First-principles data

We ran optB86b-vdW on L12 ScPt3 [Pm-3m, #221] and found that its volume is 16 Å³/atom. Measurements on ScPt3 (Pm-3m) find a volume of 15.50 Å³/atom (diffraction).
When spinel zinc gallium oxide [Fd-3m, #227] is calculated with vdW-DF-cx, the polycrystalline shear modulus G is 79.9 GPa, the Young's modulus (isotropic average) is 209 GPa, the polycrystalline Poisson's ratio ν is 0.309, the C11 is 249 GPa, the C12 is 149 GPa and the C13 is 149 GPa. When it is measured, the Young's modulus is 227 GPa (polycrystal).